Computed values

HfO8SrTa2 (Cm) (+0.75% biaxial strain in the (001) plane) was studied in DFT-PBEsol, where its lattice constant a equals 15.19 Å, its lattice constant b equals 3.894 Å, its lattice constant c equals 5.609 Å, its density equals 7.629 g/cm³, its mean distance to the nearest neighbour equals 1.976 Å and its shortest distance from O to its first shell of neighbours equals 1.832 Å. Within DFT-PBEsol, PdPtTe2 (Pmmm) (+3% uniaxial strain along [001]) is found to have a lattice constant a of 3.917 Å, a lattice constant b of 3.868 Å, a density of 8.747 g/cm³, a mean distance to the nearest neighbour of 2.610 Å, a shortest distance from Pd to its first shell of neighbours of 2.620 Å and a longest distance from Pd to its first shell of neighbours of 2.620 Å. Within DFT-PBEsol, AuIn2Sn2 (Aea2) (+3% biaxial strain in the (001) plane) is found to have a lattice constant a of 6.464 Å, a lattice constant b of 6.740 Å, a lattice constant c of 11.21 Å, a density of 9.034 g/cm³, a mean distance to the nearest neighbour of 2.833 Å and a shortest distance from In to its first shell of neighbours of 2.836 Å. Within PBE+U, Co4Gd4Ge7 (I4/mmm) is found to have a lattice constant a of 13.86 Å and a lattice constant c of 5.422 Å. Within DFT-PBEsol, a sheet of lead iodide (PbI2) is found to have a lattice constant a of 4.538 Å, a mean distance to the nearest neighbour of 3.214 Å, a height between the outermost atoms of 3.724 Å, a shortest distance from Pb to its first shell of neighbours of 3.214 Å and a longest distance from Pb to its first shell of neighbours of 3.214 Å. ordered Ge0.25Si0.75 (P-4m2) was studied in DFT-PBEsol, where its lattice constant a equals 3.880 Å, its lattice constant c equals 5.484 Å, its density equals 3.155 g/cm³ and its mean distance to the nearest neighbour equals 2.368 Å. Al3IrMn3Sn (P-6m2) (-1.6% biaxial strain in the (0001) plane) was studied in DFT-PBE, where its lattice constant a equals 5.299 Å, its lattice constant c equals 4.604 Å, its density equals 8.257 g/cm³, its mean distance to the nearest neighbour equals 2.617 Å, its shortest distance from Ir to its first shell of neighbours equals 2.650 Å and its longest distance from Ir to its first shell of neighbours equals 2.759 Å. Within DFT-r2SCAN, fcc copper is found to have a lattice constant a of 3.581 Å, a density of 9.193 g/cm³ and a mean distance to the nearest neighbour of 2.532 Å. Experiment gives it a = 3.61 Å (cubic) and a density of 8.9 g/cm³ (fcc, 298 K). Within PBE+U, As2Gd3P2Pd4 (Pmmm) is found to have a lattice constant a of 4.078 Å, a lattice constant b of 4.167 Å and a lattice constant c of 12.46 Å. Within DFT-PBE, FeCo3 (Pmm2) (-1% biaxial strain in the (010) plane) is found to have a lattice constant a of 2.484 Å, a lattice constant b of 4.138 Å, a lattice constant c of 4.269 Å, a density of 8.804 g/cm³, a mean distance to the nearest neighbour of 2.462 Å and a shortest distance from Fe to its first shell of neighbours of 2.469 Å. Within DFT-PBEsol, M'-YTaO4 (P2/c) (-1% biaxial strain in the (100) plane) is found to have a lattice constant a of 5.138 Å, a lattice constant b of 5.368 Å, a lattice constant c of 5.234 Å, a density of 7.732 g/cm³, a mean distance to the nearest neighbour of 1.975 Å and a shortest distance from Ta to its first shell of neighbours of 1.875 Å. In the lab, YTaO4 (M' monoclinic, P2/c) shows a density of 7.55 g/cm³ (lightly doped phosphor). In the lab, YTaO4 (P2/c) shows a = 5.109, c = 5.296 Å (powder, synchrotron X-ray diffraction, on the paper's own axes). O8SiTiZr2 (I-4m2) (+1% biaxial strain in the (001) plane) was studied in DFT-PBE, where its lattice constant a equals 6.837 Å, its lattice constant c equals 6.185 Å, its density equals 4.439 g/cm³, its mean distance to the nearest neighbour equals 1.803 Å, its shortest distance from O to its first shell of neighbours equals 1.653 Å and its longest distance from O to its first shell of neighbours equals 1.805 Å.